NiAs-type PtSn (No. 194) was studied in r2SCAN, where its V/N equals 20.3 A^3/atom. Experiment gives it a volume of 19.78 Å³/atom (diffraction).

Within MACE-MPA-0 (machine-learned potential), D03 Fe3Ge (+3% biaxial strain in the (110) plane, other dimensions held) is found to have a strain energy per atom of 26.25 meV atom⁻¹ and an avg. in-plane stress (+ = tension) of 10.74 GPa.

orthorhombic Li2CdCl2Br2 (No. 65) was studied in PET-MAD-S 1.6 (machine-learned potential), where its ΔH_f equals -1.66 eV/atom.

tetragonal BeZn2CdSe4 (No. 111) was studied in PBEsol, where its ε(0) equals 10.1.

orthorhombic Ga5AlN6 (No. 65) (-2% biaxial strain in the (001) plane) was studied in PBEsol, where its ε(0) equals 68.5.

hexagonal MoP (+3.6% shear strain between [11-20] and [0001]) was studied in LDA, where its lowest optical-branch frequency at the BZ center (negative for an imaginary mode) equals 382.1 cm-1.

Within r2SCAN+rVV10, rhombohedral PdPt2Se6 (No. 148) is found to have a mean density of states in a window of roughly ±0.4 eV centred on E_F of 0.310 states/eV per atom, a maximum zone-centre phonon frequency ω_max of the modelled cell of 233.6 cm-1 and a ΔH_mix relative to PdSe2 (P-3m1) and PtSe2 (P-3m1) of 4.932 meV atom⁻¹.

SiSSe (C2/m) (at 4 GPa) was studied in PET-OMat-S+D3(BJ) (machine-learned potential), where its V/N equals 21.4 A^3/atom.

Within OFR2, orthorhombic B3P2Sb (No. 44) is found to have a V/N of 13.6 A^3/atom.

tetragonal MgInAlTe4 (No. 82) was studied in DD-RSH-CAM, where its calculated direct gap E_g,dir equals 2.625 eV.

cubic Ag3NbS4 (No. 217) was studied in r2SCAN, where its crystallographic density D_x equals 5.761 g/cm^3, its average nearest-neighbour interatomic distance equals 2.485 Å, its a equals 6.797 Å and its Ag-site bond length averaged over the 4 nearest neighbours equals 2.795 Å.

tetragonal Zn2GeSiN4 (No. 82) (-2% biaxial strain in the (001) plane) was studied in mBJ, where its calculated direct gap E_g,dir equals 3.701 eV.

AgAu5Zn2 (I4/mmm) was studied in PET-MAD-S 1.6 (machine-learned potential), where its V/N equals 16.8 A^3/atom.

Zr2V2C3Si (Imm2) was studied in r2SCAN, where its ΔH_f equals -0.30 eV/atom.

monoclinic Fr2K4I4BrCl (No. 8) was studied in r2SCAN, where its crystallographic density D_x equals 3.700 g/cm^3, its average nearest-neighbour interatomic distance equals 3.467 Å, its a equals 26.62 Å, its lattice parameter b equals 5.018 Å, its c equals 8.714 Å and its angle between the a and c axes of the conventional cell equals 109.1 °.

CdSnS2 (C2/m) (-1.2% biaxial strain in the (001) plane) was studied in CHGNet 0.3.0 (machine-learned potential), where its V/N equals 22.8 A^3/atom.

Within SevenNet-l3i5 (machine-learned potential), MgNiP (P-6m2) is found to have a G_Hill of 26.16 GPa, an E_VRH of 70.25 GPa, a second-order elastic constant C11 of 189.5 GPa, a second-order elastic constant C12 of 126.6 GPa, a second-order elastic constant C13 of 48.42 GPa and a second-order elastic constant C33 of 51.44 GPa.

Within DD-PBE0, tetragonal CdSiP2 (No. 122) (+1.5% uniaxial strain along [100]) is found to have a calculated direct gap E_g,dir of 1.848 eV. Experiment gives unstrained CdSiP2 (chalcopyrite, I-42d) a smallest direct gap of 2.71 eV (90 K, thermoreflectance).

Within r2SCAN, In2Si2S3O3 (P1) (+2% uniaxial strain along [001], other dimensions held) is found to have a lowest optical-branch frequency at the BZ center (negative for an imaginary mode) of 61.29 cm-1.

Within Stillinger-Weber (force field), trigonal Cd2ZnSe2Te (No. 156) is found to have a second-order elastic constant C44 of 26.56 GPa, a Poisson's ratio (Voigt–Reuss–Hill average) of 0.279, a speed of sound (longitudinal, polycrystalline) of 4.004 km/s, a transverse sound velocity v_t of the polycrystalline aggregate of 2.216 km/s and a Debye temperature from elastic constants of 242.2 K.

W2TaNbC4 (Pmmm) (on the lattice of Ti2TaNbC4) was studied in r2SCAN+SOC, where its mean density of states in a window of roughly ±0.2 eV centred on E_F equals 0.400 states/eV per atom.

orthorhombic Li2H4O2BrI (No. 25) (+1% uniaxial strain along [001]) was studied in HSE06, where its calculated direct gap E_g,dir equals 4.875 eV.

Within LAK, tetragonal Nb4N5 (No. 87) (+1.6% biaxial strain in the (001) plane, other dimensions held) is found to have a mean density of states in a window of roughly ±0.2 eV centred on E_F of 0.234 states/eV per atom.

trigonal W3SnS7Se (No. 156) was studied in rVV10, where its ΔH_f equals -0.59 eV/atom.

hexagonal ordered Sn0.5Ge0.25Si0.25 (No. 187) was studied in PBEsol+D3(BJ), where its mean density of states in a window of roughly ±0.2 eV centred on E_F equals 0.034 states/eV per atom.

Within GAM, hexagonal Mg2CdBN3 (No. 194) (remark: without LO-TO splitting) is found to have a top zone-centre optical mode of 1778 cm-1.

tetragonal TiNbMoSi5 (No. 123) was studied in SOGGA, where its ΔH_f equals -0.20 eV/atom.

Within PET-OMat-S (machine-learned potential), monoclinic Cs2Au2Te5Se (No. 5) is found to have a V/N of 39.8 A^3/atom.

Within TASK, orthorhombic Ca2Mg2SiGe (No. 26) is found to have a m_h* (harmonic average over directions) of 0.294 m0.

Within LDA, trigonal InAlWO6 (No. 163) (+2% biaxial strain in the (0001) plane) is found to have a calculated direct gap E_g,dir of 2.573 eV.

monoclinic CdSnGeO5 (No. 15) was studied in r2SCAN (remark: without LO-TO splitting), where its top zone-centre optical mode equals 837 cm-1.

Within HSE06, cubic CdAgRhH6 (No. 216) is found to have a calculated bandgap of 3.00 eV.